PBE run on tetragonal NbAl₃ (#139), with the lattice vectors of MoAl₃ finished: density of states within about 0.2 eV of the Fermi energy = 0.121 states/eV per atom
PBE+rVV10L run on TaMoSe₄, 2D form, in-plane ε_xx = ε_yy = +2.4% finished: density of states within about 0.2 eV of the Fermi energy = 0.523 states/eV per atom
PBEsol run on tetragonal BaCaNb₂O₆ (#123), with the lattice vectors of SrCaNb₂O₆ (remark: doubtful) finished: density of states within about 0.2 eV of the Fermi energy = 0.239 states/eV per atom
AM05 run on MnFe3 (Cmmm) finished: density of states within about 0.2 eV of the Fermi energy = 1.069 states/eV per atom, average band velocity magnitude at E_F = 2.958 10⁵ m/s, spin polarisation of the electronic states near the Fermi level = 42.20 %, maximum site-projected spin moment = 2.209 μ_B
PBE run on monoclinic RhPd₂ (#12), uniaxial strain ε = -0.75% along [100] finished: density of states within about 0.2 eV of the Fermi energy = 2.017 states/eV per atom, strain energy E_s = 0.432 meV atom⁻¹, σ (uniaxial, tension positive) = -1.492 GPa
PBE run on orthorhombic TiMo₂Si₆ (#21), +1.5% shear deformation between [010] and [001] finished: density of states within about 0.2 eV of the Fermi energy = 0.385 states/eV per atom
PBE run on orthorhombic RuIrNiCu (#25) finished: density of states within about 0.2 eV of the Fermi energy = 1.017 states/eV per atom, average band velocity magnitude at E_F = 2.999 10⁵ m/s
PBE run on orthorhombic WGa₂B₂ (#44), -0.8% (100) biaxial strain (remark: doubtful) finished: density of states within about 0.2 eV of the Fermi energy = 0.066 states/eV per atom
TPSS run on orthorhombic Ti₃VSi₄ (#47) finished: density of states within about 0.2 eV of the Fermi energy = 0.625 states/eV per atom
WC run on orthorhombic W₂IrPt (#25), -2.25% (100) biaxial strain finished: density of states within about 0.2 eV of the Fermi energy = 0.522 states/eV per atom, average band velocity magnitude at E_F = 4.903 10⁵ m/s
rev-vdW-DF2 run on hexagonal ZrReS₄ (#187), pressure: 2 GPa finished: density of states within about 0.2 eV of the Fermi energy = 0.617 states/eV per atom
revTPSS run on orthorhombic W₃Ru₂Al₃ (#25), with the lattice vectors of Ti₃Ru₂Al₃ finished: density of states within about 0.2 eV of the Fermi energy = 0.444 states/eV per atom
PBE run on rhombohedral InMnH₃ (#160) finished: density of states within about 0.2 eV of the Fermi energy = 0.310 states/eV per atom, spin polarisation of the electronic states near the Fermi level = -10.74 %, maximum site-projected spin moment = 1.224 μ_B
SCAN run on tetragonal Au₃Ag₂ (#123) finished: density of states within about 0.2 eV of the Fermi energy = 0.258 states/eV per atom
PBE run on orthorhombic YVO₃ (#74) finished: density of states within about 0.2 eV of the Fermi energy = 0.531 states/eV per atom, spin polarisation of the electronic states near the Fermi level = 99.96 %, maximum site-projected spin moment = 1.768 μ_B [measured: YVO3 (low-temperature perovskite phase (below 75 K), Pnma): ordered moment = 1.72 μB (single crystal, for V, neutron diffraction magnetic refinement)]
LDA (VWN) run on Ga2AsSb (P-4m2) (remark: doubtful: the k-mesh, or the interpolation on it, may be too coarse) finished: density of states within about 0.2 eV of the Fermi energy = 0.376 states/eV per atom